First-principles data

r2SCAN run on W2MoO9 (Cmmm, no. 65), -1.5% biaxial strain parallel to (001) finished: calculated electronic band gap = 0.57 eV
PBE0 run on GeSi3 (P-4m2, no. 115) finished: calculated electronic band gap = 1.64 eV
GW (G0W0@PBE) run on h-BN (P6_3/mmc, no. 194), -1% biaxial strain parallel to (0001) finished: calculated electronic band gap = 5.19 eV; vs measured: unstrained BN (hexagonal (α-BN), P63/mmc): band gap = 6.0 eV (approximate)
LAK run on cubic LaAlO3, (001) in-plane biaxial strain of +1%, no out-of-plane cell relaxation finished: calculated electronic band gap = 3.97 eV; vs measured: unstrained LaAlO3 (amorphous): band gap = 5.6 eV
r2SCAN+rVV10 run on Au3Cd3AlAs (Pmm2, no. 25) finished: calculated electronic band gap = 0.00 eV
GW (G0W0@PBE) run on MgO (Fm-3m, no. 225) finished: calculated electronic band gap = 6.84 eV; vs measured: band gap = 7.8 eV (direct)
PBE run on MoFeAl6 (C2/m, no. 12) finished: calculated electronic band gap = 0.00 eV
WC run on TaNbCo6 (P4/mmm), +4.5% uniaxial strain along [001] finished: calculated electronic band gap = 0.00 eV
B3PW91 run on SiGe7 (P-43m), -1.5% biaxial strain in the (001) plane (remark: doubtful: the step to a band edge, which was taken from another method's bands, may not hold here) finished: calculated electronic band gap = 1.07 eV
HSE06@PBE run on strontiofluorite (SrF2), -1.6% biaxial strain parallel to (110) finished: calculated electronic band gap = 9.17 eV
PBE run on ScGa2AlO6 (R3, no. 146), -1% [11-20] uniaxial strain finished: calculated electronic band gap = 3.85 eV
HSE06 run on W3TiS6Se2 (P3m1, no. 156) finished: calculated electronic band gap = 0.00 eV
PBEsol run on Zr2N2O (I4/mmm, no. 139) finished: calculated electronic band gap = 1.53 eV
PBE0 run on 2H-CrSe2, +1% biaxial strain parallel to (0001) finished: calculated electronic band gap = 1.68 eV; vs measured: CrSe2 (1H (trigonal prismatic) monolayer, P63/mmc): band gap = 0.75 eV (monolayer, film, nanostructure, scanning tunneling spectroscopy)
r2SCAN run on GeSi9C2 (P3m1, no. 156), +1.5% biaxial strain parallel to (0001) finished: calculated electronic band gap = 0.00 eV
PBE+D3(BJ) run on MgSiPAs (R3m, no. 160), +3% biaxial strain parallel to (0001) finished: calculated electronic band gap = 0.00 eV
HSE06 run on K2NiAs2 (Cmcm, no. 63) (remark: doubtful: the step to a band edge, which was taken from another method's bands, may not hold here) finished: calculated electronic band gap = 1.39 eV
PW91 run on TlGaSeTe (Fmmm), -0.8% uniaxial strain along [100] (remark: doubtful: the k-points may have missed a band edge, or a crossing of bands) finished: calculated electronic band gap = 0.33 eV
revPBE+SOC run on SnSi4C5 (I-4, no. 82) finished: calculated electronic band gap = 1.64 eV
HSE06 run on VSe (Cmcm, no. 63) finished: calculated electronic band gap = 2.25 eV
PBE run on LiZnN (P-43m, no. 215) finished: calculated electronic band gap = 0.76 eV; vs measured: LiZnN (F-43m): band gap = 1.98 eV (photoacoustic spectroscopy)
revPBE run on FeCo2Pt (P2/m, no. 10), +3.38% shear, axes [010] and [100] finished: calculated electronic band gap = 0.00 eV
HSE06 run on Al2YSc3O9 (P3m1, no. 156) finished: calculated electronic band gap = 4.49 eV
PBEsol run on PtNiSi2 (Pm) finished: calculated electronic band gap = 0.00 eV
HSE06@PBE run on Mo2Se3Te (P3m1), +1.5% biaxial strain in the (0001) plane finished: calculated electronic band gap = 0.97 eV; vs measured: Mo2Se3Te (alloy, P63/mmc): optical gap = 1.42 eV (1 layer, photoluminescence peak)
HSE06@PBE run on GaAl3B2N6 (P3m1, no. 156), pressure: 4 GPa finished: calculated electronic band gap = 5.14 eV
LDA run on SrZnO2 (P4/mmm, no. 123) finished: calculated electronic band gap = 0.00 eV; vs measured: SrZnO2 (Pnma): band gap = 3.95 eV (nanostructure, optical absorption edge)
PBEsol run on HfZrTi2O8 (Pm), +1% uniaxial strain along [001] finished: calculated electronic band gap = 3.34 eV
GLLB-SC run on TiSiO4 (P-6m2) finished: calculated electronic band gap = 6.29 eV
LDA run on Pt2PbSi (Pmc2_1, no. 26) finished: calculated electronic band gap = 0.00 eV
r2SCAN run on L21 TiFe2Sn, -1% biaxial strain parallel to (001) finished: calculated electronic band gap = 0.34 eV
mBJ run on Sc2Al3B3N8 (Pm, no. 6) finished: calculated electronic band gap = 3.13 eV